Calculated properties

When YLuSb (yttrium lutetium antimonide) (P4/nmm) is calculated with PBEsol, the density of states N(E) averaged over approximately E_F ± 0.2 eV is 0.734 states/eV per atom, the G_H is 41.12 GPa, the modulus of elasticity (Hill average) is 103.2 GPa, the elastic stiffness constant C11 is 109.4 GPa, the elastic stiffness constant C12 is 58.09 GPa and the elastic stiffness constant C13 is 36.27 GPa.
When VMoBr6 (R-3) is calculated with LDA, the density of states N(E) averaged over approximately E_F ± 0.2 eV is 1.300 states/eV per atom, the degree of spin polarisation around E_F is -11.44 % and the largest atomic spin magnetic moment is 2.243 μB.
We ran r²SCAN on Hf₅Al₂N₃ (hafnium aluminum nitride) (R3̄m) (-0.5% uniaxial strain along [11-20]) and found that its density of states N(E) averaged over approximately E_F ± 0.2 eV is 0.316 states/eV per atom, its E_strained − E_unstrained is 0.382 meV atom⁻¹ and its uniaxial stress (tension positive) is -1.597 GPa.
We ran HSE06 on intermetallic Zr₄PtCu (I422) (+1% biaxial strain in the (100) plane) and found that its density of states N(E) averaged over approximately E_F ± 0.2 eV is 0.644 states/eV per atom.
When intermetallic Zr₂CoNi (Amm2) (-3% uniaxial strain along [001], other dimensions held) is calculated with PBEsol, the density of states N(E) averaged over approximately E_F ± 0.2 eV is 0.787 states/eV per atom, the mean Fermi velocity ⟨v_F⟩ is 3.236 10⁵ m/s, the E_strained − E_unstrained is 9.427 meV atom⁻¹ and the uniaxial stress (tension positive) is -6.566 GPa.
When intermetallic TiWMoCo (Imm2) is calculated with r²SCAN+rVV10, the density of states N(E) averaged over approximately E_F ± 0.2 eV is 0.707 states/eV per atom, the mean Fermi velocity ⟨v_F⟩ is 4.000 10⁵ m/s, the degree of spin polarisation around E_F is 23.34 % and the largest atomic spin magnetic moment is 1.612 μB.
When intermetallic Sc₃RuIr₂Al₃ (P6̄2m) is calculated with vdW-DF-cx (remark: doubtful), the density of states N(E) averaged over approximately E_F ± 0.2 eV is 0.776 states/eV per atom.
When intermetallic BaMg₂LaMn (P4/mmm) is calculated with BEEF-vdW, the density of states N(E) averaged over approximately E_F ± 0.2 eV is 1.032 states/eV per atom, the degree of spin polarisation around E_F is -32.93 % and the largest atomic spin magnetic moment is 2.492 μB.
When intermetallic La₃ZrIr₂Rh₂ (P4mm) is calculated with SCAN, the density of states N(E) averaged over approximately E_F ± 0.2 eV is 0.544 states/eV per atom.
We ran r²SCAN on intermetallic LaY₂Co₄Ga₂ (C2/m) (+2.25% uniaxial strain along [001], other dimensions held) and found that its density of states N(E) averaged over approximately E_F ± 0.2 eV is 0.640 states/eV per atom, its degree of spin polarisation around E_F is -19.79 % and its largest atomic spin magnetic moment is 1.550 μB.
We ran r²SCAN-L on Rh3PtAl4 (Pmmm) and found that its density of states N(E) averaged over approximately E_F ± 0.2 eV is 0.268 states/eV per atom.
When TaTi₂SiC₄ (P3m1) (-3% biaxial strain in the (10-10) plane) is calculated with PBEsol, the density of states N(E) averaged over approximately E_F ± 0.2 eV is 0.268 states/eV per atom, the E_strained − E_unstrained is 22.06 meV atom⁻¹ and the half-trace of the in-plane stress tensor (compression negative) is -9.466 GPa.
We ran r²SCAN+SOC on BaIn₆Si₂ (barium indium silicide) (P4/mmm) and found that its density of states N(E) averaged over approximately E_F ± 0.2 eV is 0.462 states/eV per atom.
When Ti2W2Co2NiPt (Cmmm) (+1% biaxial strain in the (001) plane, other dimensions held) is calculated with r²SCAN, the density of states N(E) averaged over approximately E_F ± 0.2 eV is 0.907 states/eV per atom, the E_strained − E_unstrained is 4.019 meV atom⁻¹ and the half-trace of the in-plane stress tensor (compression negative) is 5.014 GPa.
When Rh₄Cu₂In₂BC (I4/mmm) (+6.75% shear strain between [110] and [001]) is calculated with mBEEF, the density of states N(E) averaged over approximately E_F ± 0.2 eV is 0.299 states/eV per atom.
When Pt₅ZnP (platinum zinc phosphide) (P4/mmm) (at 10 GPa) is calculated with LDA, the density of states N(E) averaged over approximately E_F ± 0.2 eV is 0.442 states/eV per atom.
We ran PBEsol on Au₂CdPbS₃Te (Cm) (remark: doubtful: the cell's symmetry or starting geometry may have kept it from a lower structure) and found that its density of states N(E) averaged over approximately E_F ± 0.2 eV is 0.485 states/eV per atom, its G_H is 8.58 GPa and its modulus of elasticity (Hill average) is 24.55 GPa.
We ran BEEF-vdW on intermetallic TiW₂Al₅ (P4/mmm) (+1% uniaxial strain along [110]) and found that its density of states N(E) averaged over approximately E_F ± 0.2 eV is 0.648 states/eV per atom, its E_strained − E_unstrained is 1.137 meV atom⁻¹ and its uniaxial stress (tension positive) is 2.337 GPa.
We ran PBEsol on Cd₂LaInSi (cadmium lanthanum indium silicide) (I4mm) (on the lattice of Mg2LaInSi) and found that its density of states N(E) averaged over approximately E_F ± 0.2 eV is 0.530 states/eV per atom.
When ScRhPtSn (I-4m2) is calculated with LDA (remark: doubtful: the average over energy may be far from the value at the Fermi level itself, and can even change the other way), the density of states N(E) averaged over approximately E_F ± 0.2 eV is 0.474 states/eV per atom.
We ran PBEsol+SOC on intermetallic Co₄IrAl₅ (P4/mmm) (remark: doubtful) and found that its density of states N(E) averaged over approximately E_F ± 0.2 eV is 0.413 states/eV per atom and its largest atomic spin magnetic moment is 0.181 μB.
We ran OFR2 on intermetallic V₄AlGa (Cmmm) and found that its density of states N(E) averaged over approximately E_F ± 0.2 eV is 0.888 states/eV per atom.
We ran MS-PBEl on intermetallic PtCuAl₂ (Imm2) and found that its density of states N(E) averaged over approximately E_F ± 0.2 eV is 0.352 states/eV per atom and its mean Fermi velocity ⟨v_F⟩ is 7.422 10⁵ m/s.
When intermetallic CoNi₃ (P6̄m2) (+0.5% biaxial strain in the (0001) plane) is calculated with r²SCAN+rVV10, the density of states N(E) averaged over approximately E_F ± 0.2 eV is 1.162 states/eV per atom, the mean Fermi velocity ⟨v_F⟩ is 3.014 10⁵ m/s, the degree of spin polarisation around E_F is -76.05 %, the largest atomic spin magnetic moment is 1.992 μB, the E_strained − E_unstrained is 0.876 meV atom⁻¹ and the half-trace of the in-plane stress tensor (compression negative) is 2.422 GPa. Experimentally, unstrained CoNi3 (alloy, Fm-3m) has an ordered moment of 1.9 μB (for Co, neutron diffuse scattering).
We ran OFR2 on Sr₂PdLiAs₂ (strontium palladium lithium arsenide) (P6̄m2) (-0.5% uniaxial strain along [010]) and found that its density of states N(E) averaged over approximately E_F ± 0.2 eV is 0.510 states/eV per atom.
When intermetallic TaCu₃ (P6̄m2) is calculated with PBEsol, the density of states N(E) averaged over approximately E_F ± 0.2 eV is 0.508 states/eV per atom, the mean Fermi velocity ⟨v_F⟩ is 5.229 10⁵ m/s, the G_H is 39.69 GPa, the modulus of elasticity (Hill average) is 110.0 GPa, the elastic stiffness constant C11 is 203.1 GPa and the elastic stiffness constant C12 is 162.6 GPa.
When intermetallic CsRb₃Cu₂Sn₂ (Pm) (+1% biaxial strain in the (010) plane) is calculated with HSE03, the density of states N(E) averaged over approximately E_F ± 0.2 eV is 0.595 states/eV per atom.
We ran LDA on CdSe (cadmium selenide) (P6₃/mmc) and found that its density of states N(E) averaged over approximately E_F ± 0.2 eV is 0.079 states/eV per atom.
When intermetallic WRu₃ (Pm3̄m) is calculated with GAM, the density of states N(E) averaged over approximately E_F ± 0.2 eV is 0.945 states/eV per atom and the mean Fermi velocity ⟨v_F⟩ is 4.481 10⁵ m/s.
We ran r²SCAN on InMnVBr6 (P312) and found that its density of states N(E) averaged over approximately E_F ± 0.2 eV is 0.393 states/eV per atom, its degree of spin polarisation around E_F is 86.31 % and its largest atomic spin magnetic moment is 4.456 μB.
When Hf₂GaN (hafnium gallium nitride) (R3m) (on the lattice of Hf2AlN) is calculated with PBEsol, the density of states N(E) averaged over approximately E_F ± 0.2 eV is 0.362 states/eV per atom and the mean Fermi velocity ⟨v_F⟩ is 4.758 10⁵ m/s.
We ran PBEsol+SOC on intermetallic MnFe₅PtCo (Amm2) (at 7.5 GPa) and found that its density of states N(E) averaged over approximately E_F ± 0.2 eV is 0.886 states/eV per atom, its largest atomic spin magnetic moment is 2.647 μB and its magnitude of the largest atomic orbital magnetic moment is 0.071 μB.